First-principles data

| formula | symmetry | case | method | calculated smallest direct gap [eV] | measured |
|---|---|---|---|---|---|
| YTaO4 | Cmc21 | on the lattice of BiTaO4 | GGA-PBEsol | 3.765 | unstrained YTaO4 (C2/c): band gap = 5.0 eV (transmittance) |